At the PET-MAD-S 1.6 (machine-learned potential) level, ordered Sn₀.₅Ge₀.₅Se in C2/m (under uniaxial strain of +2% in the [0001] direction) shows an atomic volume of 25.0 Å³/atom.
At the HSEsol level, Bi-IV in Cmce (-2% uniaxial strain along [010]) shows a calculated energy band gap of 0.00 eV. Experiment gives Bi (phase not stated) a band gap of 0.8 eV (monolayer, planar honeycomb bonded to SiC(0001), topologically nontrivial gap).
At the MVS level, V₃Mn₄Si in R-3m (under uniaxial strain of +2% in the [1-100] direction) (remark: doubtful) shows an electronic density of states near the Fermi level (within about 0.2 eV) of 0.564 states/eV per atom, a DOS spin polarization near E_F of 26.27 % and a maximum site-projected spin moment of 2.345 μB.
At the r²SCAN level, InBi₃STe₅ in Cm (remark: doubtful: it includes the strain energy of another functional's geometry) shows a formation enthalpy of -0.32 eV/atom.
According to PBEsol, SnO2 in Fd-3m has an atomic volume of 14.9 Å³/atom. As measured, SnO2 (P42/mnm) has a volume of 11.92 Å³/atom (diffraction).
At the OFR2 level, Nb3B2 in P4/mbm shows an electronic density of states near the Fermi level (within about 0.2 eV) of 0.284 states/eV per atom.
According to PBEsol, CrTi₂HfN₄ in Cmmm (under uniaxial strain of -0.5% in the [010] direction) has a longest center-to-vertex distance in the Ti coordination polyhedron of 2.126 Å and an average Poisson strain of 0.085 %.
According to PBEsol, Li3AcSb2 in P-3m1 has a bulk modulus K of 42 GPa.